We ran r2SCAN on tetragonal FeGa2Sn (I-4, No. 82) (remark: the magnetic order is undecided) and found that its maximum atomic magnetic moment μ_max is 2.72 μB, its spontaneous magnetization is 0.37 T, its abs(P(EF)) is 8 % and its lowest energy among non-FM spin configurations, referenced to FM is 0.0 meV per magnetic atom.

In the lab, BaFe2O4 (Cmc21) shows a volume of 15.47 Å³/atom (diffraction). When orthorhombic BaFe2O4 (barium monoferrite) (Cmc2_1, No. 36) is calculated with HSE06, the volume per atom is 15.6 Å³/atom.

We ran r2SCAN on InAl3N4 (P21) and found that its formation energy is -1.21 eV per atom.

We ran r2SCAN on triclinic MgIn2Ga (P1, No. 1) and found that its magnetic moment per atom is 0.00 μB per atom.

When orthorhombic Nb5MoBiSb (Pmm2, No. 25) is calculated with r2SCAN, the calculated density is 10.05 g/cm3, the decomposition energy (negative if stable) is 78 meV/atom, the cohesive energy is 5.48 eV per atom and the DOS at EF is 0.39 per eV per atom.

When monoclinic RuIrSe4 (P2/m, No. 10) is calculated with r2SCAN+rVV10, the formation energy is -0.41 eV per atom.

When trigonal As3F (P-3, No. 147) is calculated with HSE06, the computed electronic band gap is 1.38 eV.

When trigonal CaLa3Mg5 (P-3m1, No. 164) is calculated with r2SCAN, the magnetic moment per atom is 0.00 μB per atom.

When triclinic Au2HfO5 (P-1, No. 2) is calculated with r2SCAN, the formation energy is -1.44 eV per atom.

We ran r2SCAN on orthorhombic CaC2As2 (Pmmm, No. 47) and found that its volume per atom is 19.2 Å³/atom.

We ran r2SCAN on trigonal ScHf2N (P3m1, No. 156) and found that its magnetic moment per atom is 0.00 μB per atom.

When a (100)-oriented dinickel orthosilicate olivine surface is calculated with r2SCAN+U, the ionisation energy is 5.63 eV.